## monoclinic ZnSiPAs in No. 9
PBEsol results
bulk modulus B0: 84 GPa

## orthorhombic CrLaO3 in No. 74
MACE-MPA-0 (machine-learned potential) results
volume: 12.3 Å3/atom
measured: CrLaO3 (Pnma): volume = 11.68 Å³/atom (11 K, diffraction)